Simulation summary

* ordered Mg0.5Hg0.5S (Cm): DFT-r2SCAN E_form -0.9 eV atom⁻¹
* AlAsO4 (Cmcm): r2SCAN+D4 volume 10 A^3/atom [expt.: AlAsO4 (P3121): volume 13.66 Å³/atom (diffraction)]
* NaSr2O6I (Fm-3m): DFT-r2SCAN max. Γ phonon freq. (computed cell) 774.8 1/cm
* ZrSi2-type HfGe2, ε_biax = -4.5% in the (010) plane: DFT-PBEsol (remark: without LO-TO splitting) top zone-centre optical mode 282 1/cm
* CaCo2SiSb (I4mm), ε_biax = -1.2% in the (001) plane: DFT-HSE06 lowest optical-branch frequency at the BZ center (negative for an imaginary mode) 170.3 1/cm
* MgCdGe2P3As (P1): HISS bulk modulus K 76 GPa
* TiFe4S4 (I4/m): DFT (LDA) (remark: doubtful: it includes the strain energy of another functional's geometry) ΔH_mix relative to Ti5S4 (I4/m) and Fe5S4 (I4/m) 17.70 meV per atom
* Sc4InAl3N8 (R3m): DFT-r2SCAN hole effective mass (harmonic mean over directions) 0.606 mₑ
* AuCd-type MoPt, +1% strain along the [001] axis, no transverse cell relaxation: DFT-r2SCAN electronic DOS in a window of about ±0.2 eV centered on the Fermi energy 0.652 states/eV per atom, Fermi-surface average of v_F 4.047 10⁵ m/s, strain energy 2.223 meV per atom, uniaxial normal stress (compression negative) 4.830 GPa
* ScIrSi3 (I4mm): DFT-r2SCAN E_form -0.7 eV atom⁻¹
* Ru2Ga3 (I4/mmm), -0.75% [100] uniaxial strain: HISS volume 13 A^3/atom
* CrSe2 (Cmcm): rVV10 max. Γ phonon freq. (computed cell) 377.5 1/cm
* HfSeTe (C2/m): DFT-HSE06 calculated VBM–CBM gap 0.3 eV
* Ti2V3CN4 (P-6m2): PET-OMat-S (machine-learned potential) volume 9 A^3/atom
* CdHgZn2S4 (Cm), +0.75% uniaxial strain along [010]: sX-LDA calculated VBM–CBM gap 1.7 eV
* Ti3WAu2 (P4/mmm): MACE-MPA-0 (machine-learned potential) E_form -0.3 eV atom⁻¹
* trirutile-type MgBi2O6: PET-OMat-S+D3(BJ) (machine-learned potential) (remark: without LO-TO splitting) top zone-centre optical mode 643 1/cm
* InGaAlVAs4 (Pm), +2.4% [100] uniaxial strain: r2SCAN0 calculated VBM–CBM gap 2.0 eV
* Hg6S3Se2Te (R3m): PBE0-1/3 (remark: doubtful: the k-mesh, or the interpolation on it, may be too coarse) calculated VBM–CBM gap 0.3 eV
* CaRhGeSi2 (I4mm), in the SrRhGeSi2 lattice: DFT-HSE06 electronic DOS in a window of about ±0.2 eV centered on the Fermi energy 0.304 states/eV per atom
* Sn5Ge4Si3 (P3m1): GFN1-xTB (tight binding) (remark: without LO-TO splitting) top zone-centre optical mode 370 1/cm
* KNaAg2C4N4 (P2/m), external pressure of 8 GPa: DFT-HSE06 calculated VBM–CBM gap 3.5 eV
* ZrRuNiZn (Pmmm): DFT-r2SCAN electronic DOS in a window of about ±0.2 eV centered on the Fermi energy 0.199 states/eV per atom, Fermi-surface average of v_F 4.607 10⁵ m/s, direction-averaged ω_p 2.942 eV, product of resistivity and electron mean free path, averaged over directions 31.06 10⁻¹⁶ Ω m²
* ordered Mg0.75Zn0.25O (Imm2), external pressure of 8 GPa: DFT-r2SCAN calculated VBM–CBM gap 3.3 eV